Crystal & Symmetry & System & Theory & Remark & Result & experimental value \\
\hline
HfSiO$_4$ & Cmmm & - & HSE03 & - & theoretical band gap 3.20 eV & HfSiO4 (amorphous): band gap 6.0 eV \\
Zr$_4$Mo$_2$BN & P-3m1 & - & GGA-PBEsol & - & average DOS within approximately ±0.2 eV of the Fermi level 0.866 states/eV per atom & - \\
Co$_2$CuAl$_3$ & C2/m & - & GGA-PBE & - & atomic volume 12.7 Å^3/atom & - \\
K$_2$SnCl$_6$ & P2$_1$/c & - & r²SCAN & - & ρ 2.672 g/cm³; mean nearest-neighbor separation 2.614 angstrom; unit-cell parameter a 7.066 angstrom; unit-cell parameter b 7.201 angstrom; lattice parameter c 12.20 angstrom; lattice parameter β (conventional cell) 124.9 degrees & a = 6.983, b = 7.012 Å (40 K, neutron powder diffraction, on the paper's own axes); K2SnCl6 (cubic, Fm-3m): density 2.71 g/cm³ \\
BaGe & Cmcm & at the lattice parameters of BaPb & GGA-PBE & - & theoretical band gap 0.00 eV & - \\
ordered AuAl$_{1.25}$Ga$_{0.75}$ & P-42m & ordering with P-42m symmetry, 42% of pairs unlike & SCAN & - & theoretical band gap 0.00 eV & - \\
BaPbZr$_2$O$_6$ & P4/mmm & - & r2SCAN+rVV10 & - & heat of formation -3.19 eV atom⁻¹ & - \\
HfCoNi$_2$Si$_4$ & Pm & uniaxial strain ε = +0.8% along [100] & SevenNet-l3i5 (machine-learned potential) & - & energy difference ΔE with respect to the unstrained lattice 0.491 meV atom⁻¹; tension-positive uniaxial stress 1.426 GPa & - \\
TiSnTaS6 & - & sheet, +2.4% biaxial strain in its plane & PET-MAD-S 1.6 (machine-learned potential) & - & energy difference ΔE with respect to the unstrained lattice 9.535 meV atom⁻¹; average in-plane stress (tensile positive) 1.571 N/m & - \\
NiAs-type MnTe & - & (0001) in-plane biaxial strain of -1% & GGA-PBE & doubtful & average DOS within approximately ±0.2 eV of the Fermi level 0.172 states/eV per atom & - \\
FeIrNi & Imm2 & - & GGA-PBEsol & not the ground state; doubtful & atomic volume 11.5 Å^3/atom & - \\
CoPt$_2$NiSi$_2$ & R-3m & - & DFT-LDA & - & average DOS within approximately ±0.2 eV of the Fermi level 0.770 states/eV per atom; DOS spin polarization near E$_F$ -55.85 %; highest spin moment of any atom 1.506 μB & - \\
AgCu$_3$OS & R3m & - & MACE-MPA-0 (machine-learned potential) & doubtful: it relaxed to a cell whose proportions differ from the given one's by over 8% & Hill shear modulus 3.51 GPa; VRH-averaged elastic modulus E 10.27 GPa; elastic constant C$_{11}$ 51.61 GPa; elastic constant C$_{12}$ 45.00 GPa; elastic constant C$_{13}$ 62.98 GPa; elastic constant C$_{33}$ 89.87 GPa & - \\
Bi$_2$Te$_3$ & R-3m & (0001) in-plane biaxial strain of -1.5% & PBE+D3(BJ) & - & directionally averaged hole effective mass (harmonic mean) 0.057 m0; energy difference ΔE with respect to the unstrained lattice 3.356 meV atom⁻¹; ⟨σ$_∥$⟩ (tension positive) -1.035 GPa & unstrained Bi2Te3 (R-3m): hole mass 0.21 m_e (300 K) \\
Sn$_2$PbSi & R3m & - & GGA-PBE & - & average DOS within approximately ±0.2 eV of the Fermi level 0.178 states/eV per atom; ⟨v$_F$⟩ 5.762 10⁵ m/s & - \\
Pb$_3$Hf$_2$SnO$_9$ & Pm & at the lattice parameters of Pb$_3$Ti$_2$SnO$_9$ & rSCAN & - & theoretical band gap 3.15 eV & - \\
Ru7Rh3 & P3m1 & +3% biaxial strain in the (10-10) plane, other dimensions held & GGA-PBE & - & average DOS within approximately ±0.2 eV of the Fermi level 1.074 states/eV per atom & - \\
ordered In$_{0.5}$Ga$_{0.5}$S & R3m & at the lattice parameters of InGaSe$_2$ & PBE+D3(BJ) & without LO-TO splitting & highest Γ-point phonon frequency 295 1/cm & - \\
CoNiCu$_2$ & Pmm2 & uniaxial strain ε = +1% along [001] & r²SCAN & - & average DOS within approximately ±0.2 eV of the Fermi level 0.674 states/eV per atom; ⟨v$_F$⟩ 3.684 10⁵ m/s; DOS spin polarization near E$_F$ -48.90 %; highest spin moment of any atom 1.972 μB & - \\
TiVC$_2$ & R-3m & (11-20) in-plane biaxial strain of -2% & PET-OMAD-S (machine-learned potential) & - & energy difference ΔE with respect to the unstrained lattice 12.76 meV atom⁻¹; ⟨σ$_∥$⟩ (tension positive) -11.62 GPa & - \\
Zr$_2$PtAg & P4/mmm & - & PET-OMat-S (machine-learned potential) & - & bulk modulus B 127 GPa & - \\
Sn2GeSi & P-4m2 & +1% biaxial strain in the (001) plane & GFN1-xTB (tight binding) & - & atomic volume 28.1 Å^3/atom & - \\
paraelectric SbSI & - & - & DFT-LDA & - & theoretical band gap 1.44 eV & band gap 1.89 eV (paraelectric orthorhombic Pnma, single crystal, 300 K, optical absorption spectroscopy) \\
LaYTa2O8 & P2 & - & MACE-MPA-0 (machine-learned potential) & without LO-TO splitting & highest Γ-point phonon frequency 763 1/cm & - \\
ordered Ge$_{1.5}$Si$_{1.5}$N$_4$ & R-3m & - & GGA-PBEsol & - & directionally averaged hole effective mass (harmonic mean) 0.833 m0 & - \\
hcp Cu & - & (11-20) in-plane biaxial strain of -2.4% & GGA-PBE & doubtful & energy difference ΔE with respect to the unstrained lattice 9.835 meV atom⁻¹ & - \\
Ga$_3$As$_2$Sb & P3m1 & - & r²SCAN & - & atomic volume 24.8 Å^3/atom & - \\
TiSi & Cmmm & at 7.5 GPa & PET-OMat-S (machine-learned potential) & - & atomic volume 13.8 Å^3/atom & - \\
CdSn3S2Se2 & R-3m & -1% biaxial strain in the (0001) plane & GGA-PBEsol & - & theoretical band gap 0.00 eV & - \\
w-BN & P6$_3$mc & - & rSCAN & - & atomic volume 5.9 Å^3/atom & BN (F-43m): volume 5.91 Å³/atom (diffraction) \\
W5Ge3 & P63/mcm & - & GGA-PBEsol & - & atomic volume 15.1 Å^3/atom & - \\
In$_3$GaPSb$_3$ & Pmm2 & (001) in-plane biaxial strain of +2.25% & MACE-MPA-0 (machine-learned potential) & - & lowest zone-centre optic mode frequency (negative when imaginary) 43.87 1/cm & - \\